When SrAl₃Ga in Cmme is calculated with DFT-PBE, the mass density is 3.545 g/cm3, the average nearest-neighbor distance ⟨d_NN⟩ is 2.803 angstrom, the lattice parameter along the a axis is 6.335 angstrom, the unit-cell parameter b is 11.10 angstrom and the c-axis lattice parameter is 6.351 angstrom.

When PbZnI4 in P3m1 is calculated with PBE+D3(BJ), the lattice parameter along the a axis is 4.223 angstrom, the c-axis lattice parameter is 13.99 angstrom, the mass density is 5.997 g/cm3, the average nearest-neighbor distance ⟨d_NN⟩ is 3.048 angstrom, the shortest bond length from Pb to its first coordination sphere is 3.198 angstrom and the longest Pb–neighbour distance in the first coordination sphere is 3.199 angstrom.

As measured, FeGe (B35 (CoSn-type) kagome, P6/mmm) has a = 4.993, c = 4.053 Å (single crystal, 270 K, synchrotron single-crystal XRD). We ran DFT-PBE on B35 FeGe (spins alternating (0001) planes) and found that its lattice parameter along the a axis is 4.972 angstrom, its c-axis lattice parameter is 4.060 angstrom, its mass density is 7.363 g/cm3 and its average nearest-neighbor distance ⟨d_NN⟩ is 2.486 angstrom.

We ran EAM (force field) on FeCo2Ni in P4/mmm (remark: without LO-TO splitting) and found that its top zone-centre optical mode is 310 cm^-1.

We ran PBE+D3(BJ) on BiGaSe₂Te in R3m and found that its mass density is 7.197 g/cm3, its average nearest-neighbor distance ⟨d_NN⟩ is 2.794 angstrom, its lattice parameter along the a axis is 3.976 angstrom, its c-axis lattice parameter is 28.52 angstrom and its average distance from the Bi site to its 6 nearest neighbors is 3.029 angstrom.

When Mg₄SnGeSi₂N₈ in P1 is calculated with DFT-PBE (remark: doubtful), the direction-averaged hole mass m_h (harmonic mean) is 2.591 m_0.

We ran PBE0 on Sr2ZrTiO6 in I4/m (+3% biaxial strain in the (110) plane) and found that its calculated band gap is 4.8 eV.

We ran DFT (LDA) on EuSi₆ in Cmcm and found that its electronic DOS in a window of about ±0.4 eV centered on the Fermi energy is 0.556 states/eV per atom, its DOS spin polarization near E_F is 47.81 % and its largest local spin magnetic moment μ_spin is 6.551 μB.

When YAlTaNbO₈ in P2 (+2% uniaxial strain along [010], other dimensions held) is calculated with DFT-PBE, the electron band mass is 2.89 m_0.

We ran DFT-PBEsol on Zn₂HgSeTe₂ in P3m1 and found that its incompressibility is 49 GPa.

When Ru₃NiCuAl₃ in Amm2 is calculated with MACE-MPA-0 (machine-learned potential), the atomic volume is 13 Å³ per atom.

Experimentally, Fe (Im-3m) has a C12 of 140 GPa (α, 298 K), a C44 of 116 GPa (α (ferrite), single crystal) and an ordered moment of 2.175 μB (α, for Fe, 300 K, spin moment). When ferrite (Fe) is calculated with DFT-PBE, the single-crystal elastic constant C12 is 148.5 GPa, the single-crystal elastic constant C44 is 97.63 GPa and the largest local spin magnetic moment μ_spin is 2.201 μB.

In experiments on SnS2 (CdI2 type (C6), P-3m1), the smallest direct gap is 2.88 eV (direct transition, optical absorption). When 4H-SnS₂ in P6₃mc is calculated with PBE0, the calculated smallest valence-to-conduction band gap at the same k-point is 2.950 eV.

We ran PET-MAD-S 1.6 (machine-learned potential) on Ti₄C₃N in Pm3̄m (-1.5% uniaxial strain along [001]) and found that its atomic volume is 10 Å³ per atom.

We ran MACE-MPA-0 (machine-learned potential) on Ti₄IrPd₃ in P4/mmm and found that its lowest Γ-point phonon frequency excluding acoustic modes (imaginary reported as negative) is -87.75 cm^-1.

When ordered Cd₀.₈₇₅Hg₀.₁₂₅Te in Cm is calculated with DFT-PBEsol, the direction-averaged hole mass m_h (harmonic mean) is 0.127 m_0.

We ran DFT-PBE on Y5Pd2Bi in I4/mcm (remark: doubtful: the average over energy may be far from the value at the Fermi level itself, and can even change the other way) and found that its electronic DOS in a window of about ±0.4 eV centered on the Fermi energy is 0.989 states/eV per atom.

We ran HSE06@PBE on In₂AlP₂As in P3m1 (+1.5% biaxial strain in the (0001) plane) and found that its calculated smallest valence-to-conduction band gap at the same k-point is 1.307 eV.

We ran DFT (LDA) on a two-dimensional crystal of C (+1% uniaxial strain in its plane, at right angles to a shortest lattice vector) and found that its workfunction is 4.5 eV.

We ran DFT-r2SCAN on Ta2WCN2 in P-6m2 and found that its ΔE_f is -0.8 eV atom⁻¹.

We ran DFT-PBEsol on TaSiC₂ in P3m1 and found that its lattice parameter along the a axis is 3.214 angstrom, its c-axis lattice parameter is 16.32 angstrom, its mass density is 7.950 g/cm3, its average nearest-neighbor distance ⟨d_NN⟩ is 1.959 angstrom, its shortest bond length from C to its first coordination sphere is 1.878 angstrom and its longest C–neighbour distance in the first coordination sphere is 2.131 angstrom.

We ran PBEsol+D3 on ordered AlAs₀.₇₅Sb₀.₂₅ in Cm and found that its calculated band gap is 0.9 eV.

When PbSnSSe in P4/mmm is calculated with MACE-MPA-0 (machine-learned potential), the atomic volume is 28 Å³ per atom.

We ran DFT-PBE on Pd₅CoSn₂ in Pmm2 (at 2.5 GPa) and found that its net magnetization is 0.2 Bohr magnetons per atom.